Simulation summary

* K2Li2ZrO4 (C2/m): r2SCAN DOS effective mass md* of the conduction band 1.9 m_0, effective density of states for electrons at T = 300 K 6.6e+19 cm⁻³, CB1–CB2 separation 1.03 eV, hole mass 3.8 m_0, mdh* 4.8 m_0, effective density of states for holes at T = 300 K 2.6e+20 cm⁻³
* Sr2RhPtAl4 (Amm2): r2SCAN elastic stiffness C11 124 GPa, elastic stiffness C12 58.5 GPa, elastic stiffness C13 33.5 GPa, elastic stiffness C22 153 GPa, elastic stiffness C23 22.4 GPa, elastic stiffness C33 83.2 GPa
* cubic CaCu₄Au (F-43m, No. 216): r2SCAN average Bader charge of Ca 1.36 e, average Bader charge of Cu -0.15 e, average Bader charge of Au -0.76 e
* CaFe2O4-type BaDy₂S₄: r2SCAN+rVV10 G 36.0 GPa, E 91.6 GPa, Poisson's coefficient ν 0.27, crystal density 5.52 g/cm³, bulk modulus 66.2 GPa, universal anisotropy 0.11 [experiment: density 5.48 g/cm³ (CaFe2O4 type, X-ray density)]
* delafossite copper indium oxide: r2SCAN energy offset between the first and second valence bands 0.31 eV
* monoclinic SrNi(PO₄)₂ (C2/m, No. 12): r2SCAN+U distance to the convex hull 136 meV/atom, crystal density 3.92 g/cm³
* tetragonal Rb₂NaHgF₆ (I4/mmm, No. 139): r2SCAN V/N 16.9 Å3/atom
* monoclinic Cs₂GeTeS₂ (C2/m, No. 12): r2SCAN+rVV10 shifted to the HSE06 gap refractive index nb at 589 nm 2.02, refractive index at 589 nm for light polarized at 45° to a 2.17, refractive index at 589 nm at 10° to the c axis 2.38
* monoclinic calcium tellurate (P2/c, No. 13): r2SCAN m*h (16° off [101]) 2.2 m_0, hole mass along the b-axis 5.9 m_0, m*h (16° off [10−1]) 6.0 m_0
* triclinic Cs(C₂HO₄)(C₂H₂O₄)·2H₂O (P-1, No. 2): r2SCAN+rVV10 V/N 10.4 Å3/atom [experiment: volume 11.18 Å³/atom (diffraction)]
* orthorhombic CaAuGe (Pnma, No. 62): r2SCAN interband ε2 averaged over 800–2500 nm 21
* orthorhombic Y₂PtSi₃ (Fmmm, No. 69): r2SCAN V/N 19.5 Å3/atom
* trigonal Rb₃TlW₂S₈ (P-3m1, No. 164): r2SCAN + spin-orbit coupling r2SCAN Eg w/ SOC 1.84 eV
* trigonal SrCaMg₂Sn₂ (P-3m1, No. 164): r2SCAN CIE L* 80, CIELAB a* -4, CIELAB yellow-blue coordinate b* 4, CIELAB chroma 5
* trigonal manganese antimonate (P-31m, No. 162): GW (G0W0@r2SCAN) theoretical electronic band gap 3.26 eV [experiment: MnSb2O6 (P321): band gap 1.78 eV (nanostructure, photoacoustic spectroscopy)]
* cubic ScRu₂Sb (Fm-3m, No. 225): r2SCAN interband imaginary permittivity ε″ at 0.5 eV 9.6, interband imaginary permittivity ε″ at 0.75 eV 8.8, interband imaginary permittivity ε″ at 1 eV 9.0, interband imaginary permittivity ε″ at 1.25 eV 12, interband imaginary permittivity ε″ at 1.5 eV 18, interband imaginary permittivity ε″ at 2 eV 27